{"formula": "Mo4PtRh3", "sg": "Cmm2, no. 35", "xc": "PBEsol", "bulk modulus [GPa]": 299}
{"formula": "SrC2", "sg": "P42/mnm", "xc": "rVV10", "volume [Å³/atom]": 20.5, "experimental value": "SrC2 (I4/mmm): volume = 19.09 Å³/atom (diffraction)"}
{"formula": "V4Pt", "sg": "R-3m", "xc": "LDA", "computed band gap [eV]": 0.00}
{"formula": "HgO2Zn", "sg": "C2/c, no. 15", "case": "(001) in-plane biaxial strain of -4.5%", "xc": "r2SCAN", "volume [Å³/atom]": 12.8}
{"formula": "GaSiTi", "sg": "Cmcm, no. 63", "case": "(001) in-plane biaxial strain of +1.2%", "xc": "HISS", "computed band gap [eV]": 0.00}
{"formula": "MnNa2S4Sn", "sg": "I-4, no. 82", "xc": "r2SCAN", "largest spin moment on one atom [μB]": 4.328}
{"formula": "ScGe2InSe5", "sg": "P3m1", "xc": "r2SCAN", "computed band gap [eV]": 0.00}
{"formula": "Ge2LaPt2Zr", "sg": "P-3m1, no. 164", "xc": "PBEsol", "computed band gap [eV]": 0.00}
{"formula": "Pb4S2SeTe", "sg": "C2/m, no. 12", "xc": "LDA", "elastic Debye temperature [K]": 220.3}
{"formula": "Ba2CoIr3As4", "sg": "C222", "xc": "PBEsol", "remark": "doubtful: it relaxed to a cell whose proportions differ from the given one's by over 8%", "Poisson's ratio (Hill average)": 0.289, "longitudinal speed of sound in a polycrystal [km/s]": 3.818, "transverse speed of sound in a polycrystal [km/s]": 2.079, "elastic Debye temperature [K]": 253.0}
{"formula": "Ga6PAs4Sb", "sg": "P3m1", "xc": "r2SCAN", "volume [Å³/atom]": 23.3}
{"formula": "AgCa2Sb", "sg": "Fm-3m, no. 225", "xc": "LDA", "formation energy [eV/atom]": -0.75}
{"formula": "CMgN2", "sg": "R-3m, no. 166", "case": "uniaxial [11-20] strain of -2.4%", "xc": "HSE06", "volume [Å³/atom]": 10.7}
{"formula": "AgNi2V", "sg": "P4/mmm, no. 123", "xc": "HISS", "computed band gap [eV]": 0.00}
{"formula": "CuH2Hf2", "sg": "I4/mmm, no. 139", "case": "same cell size and shape as Hf2PdH2", "xc": "HSE06", "computed band gap [eV]": 0.00}
{"formula": "AgCa2Cd", "sg": "P4/mmm, no. 123", "xc": "LDA", "formation energy [eV/atom]": -0.33}
{"formula": "Cd2HgTe4Zn", "sg": "P3m1, no. 156", "case": "applied [0001]–[11-20] shear of +6.75%", "xc": "HISS", "remark": "without LO-TO splitting", "highest zone-center phonon [cm-1]": 182}
{"formula": "C5NbSi3Ta", "sg": "P3m1, no. 156", "xc": "PBEsol", "remark": "doubtful: the average over energy may be far from the value at the Fermi level itself, and can even change the other way", "density of states within about 0.2 eV of the Fermi level [states/eV per atom]": 0.354}
{"formula": "SnSi5", "sg": "C2/m", "xc": "r2SCAN", "electron effective mass [m_e]": 0.27}
{"formula": "AlN2Sc", "sg": "R-3m, no. 166", "case": "at 2.5 GPa", "xc": "GAM", "remark": "without LO-TO splitting", "highest zone-center phonon [cm-1]": 656}
{"formula": "IrLaNaSr2", "sg": "P4/mmm, no. 123", "xc": "PBEsol", "formation energy [eV/atom]": -0.17}
{"formula": "BiCa2Cd2K4Sb3", "sg": "Fmm2, no. 42", "xc": "r2SCAN", "remark": "doubtful", "hole mass (harmonic mean over directions) [m_e]": 0.350}
{"formula": "Bi6Ga5In", "sg": "P3m1, no. 156", "case": "(0001) in-plane biaxial strain of -1%", "xc": "r2SCAN", "lattice constant a [Å]": 4.505, "lattice constant c [Å]": 22.31, "density [g/cm³]": 7.273, "mean distance to the nearest neighbour [Å]": 2.757, "shortest distance from Bi to its first shell of neighbours [Å]": 2.741, "longest distance from Bi to its first shell of neighbours [Å]": 2.910}
{"formula": "GaInNa2S4", "sg": "I-4, no. 82", "xc": "HLE17", "hole mass (harmonic mean over directions) [m_e]": 0.970}